Simulation summary

## CaMg2B30C6N24 (P-3)
hybrid DFT (HSE06) results
calculated band-gap energy: 1.28 eV

## BaV2O5(SeO3) (Pnma, no. 62)
hybrid DFT (HSE06) results
calculated band-gap energy: 3.25 eV
experiment: band gap 2.13 eV (powder, UV-vis diffuse reflectance)

## Be4TeSe3 (I-42m, no. 121)
r²SCAN+rVV10 results
incompressibility: 75 GPa

## GdBi15Te15Se16S (P1, no. 1)
r²SCAN+rVV10 results
ΔHf: -0.36 eV per atom